formula, symmetry, case, method, remark, result, experiment
Mg3Cd, -, "(111) film, about 8 Å thick, with Bi for the outermost Cd", DFT (PBEsol), doubtful, "near-Fermi-level density of states (DOS, window half-width ≈ 0.2 eV) 0.337 states/eV per atom", -
MnP, Pnma, -, DFT (PBEsol), -, "near-Fermi-level density of states (DOS, window half-width ≈ 0.2 eV) 0.633 states/eV per atom; near-E_F spin polarization -25.74 %; maximum atom-resolved spin moment 1.314 μB", ordered moment = 1.29 μB (for Mn)
Ag₃O₄(010) slab, P2₁/c, 13.8 Å thick layer, r²SCAN+D3(BJ), -, "near-Fermi-level density of states (DOS, window half-width ≈ 0.2 eV) 0.548 states/eV per atom", -
AgTiGe, -, "(101̄0) thin film, around 12 Å in thickness, indices relative to the ordered structure's axes, outermost Ag exchanged for Tl", WC, -, "near-Fermi-level density of states (DOS, window half-width ≈ 0.2 eV) 0.886 states/eV per atom; near-E_F spin polarization -1.28 %; maximum atom-resolved spin moment 0.183 μB", -
LuNi₂B₂C(100) slab, I4/mmm, 6.9 Å thick layer, DFT (PBE), -, "near-Fermi-level density of states (DOS, window half-width ≈ 0.2 eV) 0.499 states/eV per atom", -
FeCoN, Pmn21, -, DFT (PBE), -, "near-Fermi-level density of states (DOS, window half-width ≈ 0.2 eV) 0.977 states/eV per atom; near-E_F spin polarization -13.11 %; maximum atom-resolved spin moment 1.610 μB", -
rock-salt HfN, Fm-3m, "(001) surface, 4.5 Å film", WC+SOC, -, "near-Fermi-level density of states (DOS, window half-width ≈ 0.2 eV) 0.479 states/eV per atom", -
L21 TiRu₂Al(110) slab, -, 17.0 Å thick layer, DFT (PBE), -, "near-Fermi-level density of states (DOS, window half-width ≈ 0.2 eV) 0.746 states/eV per atom", -
ReCoB, -, "(100) thin film, thickness ≈ 8 Å, Pd substituted for the outermost Co", DFT (PBEsol), -, "near-Fermi-level density of states (DOS, window half-width ≈ 0.2 eV) 0.661 states/eV per atom", -
HfTaSi(010) slab, Ima2, 12.6 Å thick layer, rev-vdW-DF2, -, "near-Fermi-level density of states (DOS, window half-width ≈ 0.2 eV) 0.804 states/eV per atom", -
Au₃Mg₂(0001) slab, P3̄m1, 5.6 Å thick layer, DFT (PBEsol), doubtful, "near-Fermi-level density of states (DOS, window half-width ≈ 0.2 eV) 0.348 states/eV per atom", -
AgCu₂Sn(001) slab, Cmcm, 4.4 Å thick layer, BLYP, -, "near-Fermi-level density of states (DOS, window half-width ≈ 0.2 eV) 0.507 states/eV per atom", -